Computed values

formula & symmetry & system & theory & result & experimental value \\
\hline
WVCsO$_6$ & #9 & - & r²SCAN & ΔH$_f$ -2.48 eV/atom & - \\
AgSbTe$_4$ & #63 & - & rev-vdW-DF2 & magnetic moment per atom 0.00 μB/atom & - \\
CoMg$_{31}$O$_{32}$ & #166 & - & r²SCAN+U & volume 9.3 Å3/atom & - \\
BiZn(OH)Te2·5H2O & Cm & - & optB86b-vdW & ΔH$_f$ -0.90 eV/atom & - \\
GaSbO$_4$(210) surface & #113 & - & r²SCAN+rVV10 & E$_{surf}$ 1.78 J m⁻² & - \\
Mg$_3$B$_4$O & #166 & - & PBEsol with the coupling to phonons & linear specific heat coefficient 5.44 mJ/(mol K²) & - \\
FeMnAs$_2$(11-1) surface & #12 & - & r²SCAN & electron work function 4.79 eV & - \\
Pt$_5$Pd$_3$Se$_8$ & #47 & - & HSE & computed E$_g$^dir 0.74 eV; computed band gap including spin-orbit coupling 0.36 eV; theoretical density 9.22 g/cm³; energy above the convex hull of competing phases 5 meV/atom & - \\
CoFeB$_2$ & #31 & - & r²SCAN & theoretical density 7.23 g/cm³; energy above the convex hull of competing phases 34 meV/atom; E$_{coh}$ 5.69 eV/atom; Fermi-level density of states 0.46 per eV per atom & - \\
δ1-MoN & - & - & r²SCAN & volume 10.1 Å3/atom & MoN (P63mc): volume 10.01 Å³/atom (diffraction) \\
Zr$_2$Be$_3$O$_7$ & #113 & - & r²SCAN & theoretical density 4.84 g/cm³; energy above the convex hull of competing phases 111 meV/atom; E$_{coh}$ 6.80 eV/atom & - \\
HfBe$_4$N$_4$ & #87 & - & r²SCAN & volume 7.8 Å3/atom & - \\
HfBr$_2$ & #194 & temperature: 600, bands: hse06, carriers: holes, doping: 19 & AMSET without the carriers' screening of phonons (r²SCAN's bands fitted to HSE06's, with spin-orbit coupling) & μ$_p$ at 600 K from AMSET 185 cm² V⁻¹ s⁻¹; hole mobility μ$_h$ at 600 K along the second-highest-mobility axis (AMSET) 261 cm² V⁻¹ s⁻¹; POP share of the total hole scattering rate at 600 K (pure crystal) 92 %; 1/τ$_{POP}$ (holes, pure crystal, 600 K) 16.1 per ps; AMSET carrier mobility at a p-type doping level of 10¹⁹ cm⁻³ and T = 600 K 83 cm² V⁻¹ s⁻¹; hole conductivity σ$_p$ from AMSET (10¹⁹ holes/cm³, 600 K) 133 S/cm & - \\
SnIn$_3$Ni$_4$Zr$_4$Li$_3$ & #160 & temperature: 300 & derived from AMSET without the carriers' screening of phonons (r²SCAN's bands fitted to HSE06's, with spin-orbit coupling), and from the phonons' Boltzmann equation (r²SCAN) & peak n-type ZT at 300 K with the calculated lattice thermal conductivity 0.17 & - \\
Na$_3$SrFe$_2$P$_3$O$_{12}$ & #15 & - & r²SCAN+U & maximum local magnetic moment 3.44 μ_B; volume magnetization μ$_{0M}$ 0.00 T; energy of the lowest non-ferromagnetic order relative to the ferromagnetic state -4 meV per magnetic atom & - \\
AlAs$_3$Te$_6$ & #8 & gap: HSE06, wavelength: 2000, thickness: 500 & r²SCAN with independent particles and HSE06's gap, at 2000 nm & index of refraction at λ = 2000 nm (if hν is below the direct bandgap) 4.87; refractive-index anisotropy Δn at 2000 nm (when below the direct energy gap) 1.238 & - \\